| crystal | symmetry | system | method | remark | result | measured |
|---|---|---|---|---|---|---|
| rhombohedral erbium orthoaluminate (ErAlO3) | R-3c | - | HSE06 | - | net magnetization 0.60 μB per atom | - |
| monoclinic CuCdGaS3 | Cm | -3% biaxial strain in the (001) plane | r2SCAN | without LO-TO splitting | highest phonon wavenumber at q = 0 (without LO–TO splitting) 379 cm^-1 | - |
| tetragonal BaCa3Se4 | P4/mmm | at 4 GPa | PBEsol | - | calculated minimum direct band gap 1.559 eV | - |
| tetragonal IrNiCu4 | P4/mmm | - | AM05 | - | electronic DOS in a window of about ±0.4 eV centered on the Fermi energy 0.842 states/eV per atom | - |
| 3C-aluminium nitride | - | +3.6% shear strain between [001] and [110] | r2SCAN | without LO-TO splitting | highest phonon wavenumber at q = 0 (without LO–TO splitting) 678 cm^-1 | AlN (F-43m): highest zone-centre phonon 646 cm⁻¹ (film, infrared spectroscopic ellipsometry) |
| rhombohedral SrCaS2 | R-3m | - | HSE06 | - | calculated minimum direct band gap 4.123 eV | - |
| tetragonal Mg2Nb2Ti | I4/mmm | - | MACE-MPA-0 (machine-learned potential) | - | E_f 0.11 eV per atom | - |
| monoclinic MgCdSe2 | Pc | - | HSE06 | - | calculated E_gap 2.18 eV | - |
| trigonal CdHg5S4Te2 | P3m1 | +3% uniaxial strain along [11-20] | Stillinger-Weber (force field) | - | energy relative to the unstrained structure 3.864 meV per atom; σ (uniaxial, tension positive) 1.542 GPa | - |
| TaMo5 | Cmmm | - | r2SCAN+SOC | - | volume per atom 16.0 Å3/atom | - |
| tetragonal TiRuAl2 | P4/mmm | - | r2SCAN | - | calculated E_gap 0.00 eV | - |
| tetragonal CuAgHgSnS4 | I-4 | +0.75% biaxial strain in the (001) plane | PET-MAD-S 1.6 (machine-learned potential) | - | volume per atom 23.0 Å3/atom | - |